Computed values

* WZ aluminum arsenide, under biaxial strain of +3.6% in the (101̄0) plane, other dimensions fixed: GW (G0W0 from PBE) computed smallest direct gap 1.870 eV [experiment: unstrained AlAs (F-43m): smallest direct gap 3.1 eV]
* Sr2HfSnO6 (P4/mmm): HSE06@PBE computed smallest direct gap 4.826 eV
* trigonal tellurium (P3₁21, trigonal), under biaxial strain of -2.4% in the (0001) plane: PET-OMat-S+D3(BJ) (machine-learned potential) (remark: without LO-TO splitting) top optical phonon 133 cm⁻¹ [experiment: unstrained Te (crystalline tellurium, P3121): highest zone-centre phonon 142 cm⁻¹ (Raman scattering)]
* Ga₈PdNa (C2/m, monoclinic): DFT-PBEsol (remark: doubtful) mean distance from the Pd site to its 16 nearest neighbours 3.321 Å
* Fe₆HfGe₆ (P6/mmm, hexagonal), ferromagnetic (0001) planes stacked antiferromagnetically: DFT-PBE net moment 0.00 μB per atom
* greenockite (cadmium sulfide): PBE+D3(BJ) volume 25.2 Å³ per atom [experiment: volume 25.12 Å³/atom (diffraction)]
* Mo₂NbCN₂ (P6̄m2, hexagonal): PET-OMAD-S (machine-learned potential) bulk modulus 327 GPa
* cubic CsPbBr3 (Pm-3m), -1.5% uniaxial strain along [110]: PBE+D3(BJ) volume 41.8 Å³ per atom [experiment: unstrained CsPbBr3 (Pm-3m): volume 40.45 Å³/atom (diffraction)]
* C (carbon), two-dimensional (2D) nanosheet, in-plane uniaxial ε = +1.2%, ⊥ shortest lattice translation: SCC-DFTB+LJ (tight binding) lowest optical phonon at the zone centre (negative if imaginary) 789.8 cm⁻¹
* NbSi₅C₆ (P3m1, trigonal): DFT-PBEsol density of states within about 0.4 eV of the Fermi level 0.198 states/eV per atom
* CrAuS₂ (P3̄m1, trigonal): DFT-r2SCAN largest spin moment on one atom 3.068 μB
* ordered W₀.₇₅Mo₀.₂₅Si₂ (P2/m, monoclinic): DFT-PBEsol shortest distance from W to its first shell of neighbours 2.601 Å, longest distance from W to its first shell of neighbours 2.618 Å
* HgSe (Cmcm): rev-vdW-DF2 density of states within about 0.2 eV of the Fermi level 0.493 states/eV per atom, mean Fermi velocity 5.702 10⁵ m/s
* cubic double perovskite TaBiBa₂O₆, +2% axial strain in the [001] direction: PET-OMat-S (machine-learned potential) volume 16.6 Å³ per atom
* ZnTl₂SiS₄ (C2/m, monoclinic): MACE-MPA-0 (machine-learned potential) bulk modulus 27 GPa
* MoW₂Si₆ (C222, orthorhombic): LDA (VWN) computed band gap 0.00 eV
* ordered Si₀.₅Ge₀.₂₅Sn₀.₂₅ (R3m, rhombohedral), +1.6% axial strain in the [11̄00] direction: DFT-r2SCAN lattice constant a 4.134 Å, lattice constant c 20.04 Å, density 4.199 g/cm³, mean distance to the nearest neighbour 2.459 Å, shortest distance from Si to its first shell of neighbours 2.403 Å, longest distance from Si to its first shell of neighbours 2.601 Å
* MgCu2-type Al₂Sr: PBEsol+SOC density of states within about 0.2 eV of the Fermi level 0.510 states/eV per atom
* ordered Ta₀.₂₅Nb₀.₇₅S₂ (P2/m, monoclinic), under biaxial strain of +1.5% in the (001) plane, other dimensions fixed: DFT-PBE density of states within about 0.4 eV of the Fermi level 0.564 states/eV per atom, energy relative to the unstrained cell 5.815 meV/atom, mean in-plane stress, positive in tension 3.091 GPa
* Fe₆ZrGe₆ (P6/mmm, hexagonal): DFT-PBEsol net moment 0.60 μB per atom
* YP (yttrium phosphide) (Fm3̄m, cubic): DFT-PBEsol Poisson's ratio (Hill average) 0.225, longitudinal speed of sound in a polycrystal 6.198 km/s, transverse speed of sound in a polycrystal 3.693 km/s, elastic Debye temperature 434.4 K
* 6H-barium titanate, applied [0001]–[11̄00] shear of +4.5%: rigid-ion Morse (force field) energy relative to the unstrained cell 5.370 meV/atom, shear stress 2.874 GPa
* MgAu₄Ge (P6̄m2, hexagonal): DFT-PBE energy of formation -0.20 eV per atom
* 2H-silicon carbide, applied [11̄00]–[0001] shear of +0.75%: CHGNet 0.3.0 (machine-learned potential) energy relative to the unstrained cell 0.081 meV/atom, shear stress 0.333 GPa
* HfSTe, sheet: DFT-PBE lowest optical phonon at the zone centre (negative if imaginary) 86.10 cm⁻¹
* Ga5AlP5Sb (P3m1): GFN1-xTB (tight binding) shear modulus (Hill average) 24.84 GPa, Young's modulus (Hill average) 66.33 GPa, elastic constant C11 98.32 GPa, elastic constant C12 64.94 GPa, elastic constant C13 34.05 GPa, elastic constant C33 142.2 GPa
* HfTi7Si7Ge (Pm): AM05 density of states within about 0.4 eV of the Fermi level 0.408 states/eV per atom
* InAlO₃ (R3c, rhombohedral): DFT-PBE computed band gap 2.68 eV
* Ni₂CoFe (Pmm2, orthorhombic), under biaxial strain of +1.6% in the (010) plane: WC net moment 1.41 μB per atom
* ordered GaP₀.₅As₀.₅ (Pm, monoclinic), Pm ordering, 44% unlike pairs: DFT (LDA) energy of formation -0.36 eV per atom
* ordered Ga₀.₈₇₅Al₀.₁₂₅As (Cm, monoclinic): DFT-PBE hole mass (harmonic mean over directions) 0.056 m_e
* Ge (germanium): Tersoff (force field) energy relative to the P43212 structure -484.7 meV/atom